First-principles data

Task: estimate the r2SCAN result for monoclinic Sr6SSe3Te2 (C2/m) (remark: doubtful).
Answer: m_e* 0.38 m_e

Q: What does PBEsol give for monoclinic AlBiPAs (Cc) (remark: without LO-TO splitting)?
A: The highest phonon wavenumber at q = 0 (without LO–TO splitting) is 403 cm-1.

Task: estimate the r2SCAN result for cubic InAu3 (Pm-3m).
Answer: lattice parameter along the a axis 4.192 Å, mass density 15.91 g/cm³, mean nearest-neighbour (NN) spacing 2.964 Å and average distance between Au and its 12 nearest neighbours 2.964 Å

Q: What does optB88-vdW give for orthorhombic GaMn5 (Cmmm)?
A: The net magnetization is 0.6 μB/atom.

Q: What does HSE06 give for hexagonal MoScC2 (P63/mmc)?
A: The volume is 11 Å^3/atom.

Task: estimate the PBEsol result for trigonal Sn2BaTe3 (P-3m1).
Answer: directionally averaged hole effective mass (harmonic mean) 0.182 m_e, shear modulus (VRH average) 23.04 GPa, Young's modulus (Voigt–Reuss–Hill average) 58.16 GPa, elastic stiffness constant C11 67.85 GPa and elastic stiffness constant C12 17.64 GPa

Q: What does DD-RSH-CAM give for zinc-blende SiGe (+3.6% uniaxial strain along [001], other dimensions held)?
A: The calculated E_g is 0.8 eV.
As measured, Si0.5Ge0.5 (alloy, amorphous) has an optical gap of 1.43 eV (film, hydrogenated a-Si,Ge:H, about 50 at.% Ge, magnetron sputtered, Tauc plot).

Q: What does r2SCAN give for Sc3AlN4 (R-3m) (+2% biaxial strain in the (0001) plane, other dimensions held)?
A: The E_strain is 13.98 meV/atom and the mean in-plane normal stress in the tension-positive convention is 10.51 GPa.

Q: What does GW (G0W0@HSE06) give for orthorhombic Li2SiS3 (Cmc21) (at 6 GPa)?
A: The calculated smallest valence-to-conduction band gap at the same k-point is 5.356 eV.

Task: estimate the r2SCAN result for tetragonal Co4WMoAl6 (I4/mmm) (remark: without LO-TO splitting).
Answer: highest phonon wavenumber at q = 0 (without LO–TO splitting) 408 cm-1

Task: estimate the PET-MAD-S 1.6 (machine-learned potential) result for monoclinic InNaTe2 (C2).
Answer: shear modulus (VRH average) 11.09 GPa, Young's modulus (Voigt–Reuss–Hill average) 28.55 GPa, VRH Poisson's ratio 0.287, longitudinal wave velocity of the polycrystalline aggregate 2.748 km/s, transverse wave speed c_T in a polycrystalline solid 1.501 km/s and Debye temperature derived from elastic moduli 155.1 K

Q: What does rVV10 give for monoclinic As2Se3 (P21/c) (+0.75% biaxial strain in the (010) plane)?
A: The lowest Γ-point phonon frequency excluding acoustic modes (imaginary reported as negative) is 15.75 cm-1.

Task: estimate the PBEsol result for cubic AuBa2Sb (Fm-3m) (+1.5% biaxial strain in the (001) plane).
Answer: volume 34 Å^3/atom

Q: What does r2SCAN give for orthorhombic Al5Ag3 (Fmm2) (remark: doubtful)?
A: The average DOS within approximately ±0.2 eV of the Fermi level is 0.340 states/eV per atom.

Task: estimate the rVV10 result for rhombohedral Sn6SiS2O6 (R3m) (remark: doubtful: the cell and its end members may not have kept one structure).
Answer: energy relative to the composition-weighted average of Sn6SiO8 and Sn6SiS8 in their F-43m forms 14.52 meV/atom

Q: What does HSE06 give for kesterite-type CZGS (+2% biaxial strain in the (100) plane) (remark: without LO-TO splitting)?
A: The highest phonon wavenumber at q = 0 (without LO–TO splitting) is 375 cm-1.

Task: estimate the LDA result for Ni3Al2Bi (P-6m2) (remark: doubtful: it includes the strain energy of another functional's geometry).
Answer: ΔH_f -0.3 eV per atom

Q: What does LDA+U give for rhombohedral HgPdF6 (R-3)?
A: The volume is 13 Å^3/atom.

Q: What does optB86b-vdW+SOC give for γ′-Ni3Al (Pm-3m) (+1.6% biaxial strain in the (001) plane)?
A: The net magnetization is 0.2 μB/atom.
Measurements on unstrained Ni3Al (L12, Pm-3m) find a saturation moment per atom of 0.0575 μB.

Q: What does BEEF-vdW give for tetragonal B5N2P2As (I-4m2)?
A: The calculated smallest valence-to-conduction band gap at the same k-point is 0.448 eV.

Q: What does LDA give for MgScCu3Ag (R3m)?
A: The average DOS within approximately ±0.4 eV of the Fermi level is 0.528 states/eV per atom.

Task: estimate the HSE06 result for HgCN2 (P21/c) (+3% biaxial strain in the (010) plane).
Answer: calculated smallest valence-to-conduction band gap at the same k-point 3.573 eV

Task: estimate the evGW@r²SCAN result for cubic barium difluoride (Fm-3m) (+0.8% biaxial strain in the (110) plane).
Answer: calculated smallest valence-to-conduction band gap at the same k-point 11.06 eV
Measurements on unstrained BaF2 (Fm-3m) find a smallest direct gap of 11.0 eV (far-UV reflectance).

Q: What does PBEsol give for Mg3Ir2ZnSi2 (P3m1)?
A: The average DOS within approximately ±0.2 eV of the Fermi level is 0.206 states/eV per atom, the shear modulus (VRH average) is 75.19 GPa, the Young's modulus (Voigt–Reuss–Hill average) is 188.2 GPa, the elastic stiffness constant C11 is 281.3 GPa, the elastic stiffness constant C12 is 133.6 GPa and the elastic stiffness constant C13 is 49.06 GPa.

Task: estimate the r²SCANh+SOC result for orthorhombic Ca3SrTe2S2 (Cmmm) (-0.75% biaxial strain in the (001) plane).
Answer: calculated smallest valence-to-conduction band gap at the same k-point 2.583 eV

Task: estimate the PBEsol result for tetragonal AlZn2Nb (P4/mmm).
Answer: Debye temperature derived from elastic moduli 484.0 K

Q: What does PBEsol give for hexagonal SnHfCu (P63mc) (on the lattice of CuTiSn)?
A: The average DOS within approximately ±0.2 eV of the Fermi level is 0.291 states/eV per atom, the orientationally averaged unscreened plasma frequency is 3.421 eV, the ab-plane unscreened plasma frequency is 2.235 eV, the Drude plasma energy ħω_p along the c axis is 5.012 eV, the (ρλ)_avg over directions is 21.69 10⁻¹⁶ Ω m² and the resistivity–mean free path product in the basal plane is 47.82 10⁻¹⁶ Ω m².

Q: What does r²SCAN+D3(BJ) give for Ba4RhAsBrCl (P2/m) (+2% uniaxial strain along [010])?
A: The E_strain is 1.770 meV/atom and the uniaxial stress (tension positive) is 0.810 GPa.

Task: estimate the PBEsol result for orthorhombic Zn2Pt2Rh2VNb (C222).
Answer: volume 14 Å^3/atom

Q: What does PBEsol give for ScGaN2 (Pmc21)?
A: The calculated smallest valence-to-conduction band gap at the same k-point is 2.529 eV.

Task: estimate the r²SCAN+rVV10 result for monoclinic Zn5S2SeTe2 (Cm) (+1% biaxial strain in the (001) plane).
Answer: volume 23 Å^3/atom

Q: What does PBEsol+D3(BJ) give for monoclinic InCu2 (C2/c)?
A: The average DOS within approximately ±0.2 eV of the Fermi level is 0.284 states/eV per atom.